DFT results

Ba2CrAsO6 (Fm-3m) by PBE+U -> cell parameter a 7.967 Å
WSSe (No. 164) by LDA -> hole effective mass (harmonic mean over directions) 0.760 m_0
MgZnHfSiO6 (No. 146) by PBE -> hole effective mass (harmonic mean over directions) 1.458 m_0
LiNbS3 (No. 161), (0001) plane strained biaxially by +1.5% by PET-OMAD-S (machine-learned potential) -> volume per atom 19.1 A^3/atom
ScGaAlN3 (No. 107) by PBEsol -> hole effective mass (harmonic mean over directions) 0.311 m_0
VHfTaC3 (No. 164), P-3m1 chemical order, 33% hetero-pairs by PBE -> cell parameter a 3.156 Å, cell length c 15.24 Å, theoretical density 11.28 g/cm3, mean nearest-neighbour (NN) spacing 2.197 Å
Sr2RuSnO6 (I4/m), +1% biaxial strain in the (100) plane by PBE (remark: not the ground state) -> electronic density of states near the Fermi level (within about 0.2 eV) 0.436 states/eV per atom, spin polarization near the Fermi level -99.46 %, largest single-site spin moment (m_max) 1.416 μ_B, ΔE vs. the undeformed cell 1.956 meV atom⁻¹, mean biaxial stress (tension positive) 2.442 GPa
Sn2SSe (P4/mmm), +1.6% uniaxial strain along [100] by SevenNet-0 (machine-learned potential) -> ΔE vs. the undeformed cell 0.749 meV atom⁻¹, tension-positive uniaxial stress 0.577 GPa
In3GaP4 (No. 65) by revPBE -> electronic density of states near the Fermi level (within about 0.2 eV) 0.517 states/eV per atom
Sn3HfO8 (Pmmm) by PBEsol -> average electron effective mass 0.25 m_0
RbNi3Al8O17 (R3m) by r2SCAN -> net magnetic moment μ 0.10 μB/atom
Mg2SnSiN4 (No. 82), -0.75% [100] uniaxial strain by LDA -> cell length c 8.799 Å, theoretical density 4.381 g/cm3, mean nearest-neighbour (NN) spacing 1.871 Å, d_min(Mg–first shell) 2.053 Å, longest Mg bond length in the first coordination shell 2.092 Å, average transverse strain 0.284 %
GaSe, 2D sheet by PBEsol -> electron affinity χ 3.78 eV
SnGe5N8 (R-3m), at 2 GPa by LDA -> change in cell volume -0.808 %
SrZrPt4 (F-43m) by PET-OMat-S (machine-learned potential) -> elastic tensor component C11 215.9 GPa, elastic tensor component C12 122.4 GPa, elastic tensor component C44 -79.02 GPa
Hf2ZrC3 (No. 71) by LAK -> calculated band gap Eg 0.00 eV
AuAg2Pd3 (No. 38) by PET-OMat-S (machine-learned potential) -> wavenumber of the lowest-lying optical phonon at the Brillouin zone centre (negative if imaginary) 64.43 1/cm
GeSiO4 (No. 18), under 2 GPa pressure by rigid-ion Morse (force field) -> volume per atom 8.8 A^3/atom
CdHgCl2Br2 (P21/m), -0.8% uniaxial strain along [010] by PBE+D3(BJ) -> volume per atom 27.7 A^3/atom
Hf2TaNbC4 (No. 74), Imma chemical order, 62% hetero-pairs by revPBE -> calculated band gap Eg 0.00 eV
Ga2TeSe (R3m), -1.5% biaxial strain in the (0001) plane, other dimensions held by PBE+D3(BJ) -> wavenumber of the lowest-lying optical phonon at the Brillouin zone centre (negative if imaginary) 49.47 1/cm
Bi3SbTe6, 2D sheet by HSE06@PBE -> electron affinity χ 4.13 eV
NiAl2 (No. 225) by PBEsol -> theoretical density 4.189 g/cm3, mean nearest-neighbour (NN) spacing 2.439 Å, cell parameter a 5.632 Å, avg. NN distance at the Ni site (8 neighbors) 2.439 Å
zinc-blende InSb (No. 216), -2% [110] uniaxial strain by MACE-MPA-0 (machine-learned potential) -> ΔE vs. the undeformed cell 2.197 meV atom⁻¹, tension-positive uniaxial stress -0.993 GPa
ZrTi2Mo2N5 (C2/m) by PBE -> formation energy per atom -1.12 eV/atom
MgZn2O3 (No. 36), (001) plane strained biaxially by +1.5% by LDA -> calculated lowest direct bandgap 1.647 eV; vs experiment: MgZn2O3 (alloy, P63mc): band gap 3.99 eV (film, optical transmission)
Cd3SSeTe (P3m1) by PBE+D3 -> wavenumber of the lowest-lying optical phonon at the Brillouin zone centre (negative if imaginary) 18.21 1/cm
NiSbSe4 (P2/m), +2.25% biaxial strain in the (001) plane by revPBE -> volume per atom 23.8 A^3/atom
HfZrO4 (I41/a), +4.5% biaxial strain in the (001) plane by HSE06@PBE -> calculated lowest direct bandgap 5.452 eV
SnGeSi10 (Cm), +1.5% shear strain between [001] and [010] by PET-OMat-S (machine-learned potential) -> ΔE vs. the undeformed cell 0.833 meV atom⁻¹, shear stress σs 0.827 GPa
HgCdSeTe (Pmm2), on the lattice of HgZnSeTe by PBE+D3 -> wavenumber of the lowest-lying optical phonon at the Brillouin zone centre (negative if imaginary) -28.09 1/cm
cubic K2SnBr6, (001) plane strained biaxially by -0.8% by SevenNet-0 (machine-learned potential) -> ΔE vs. the undeformed cell 0.178 meV atom⁻¹, mean biaxial stress (tension positive) -0.106 GPa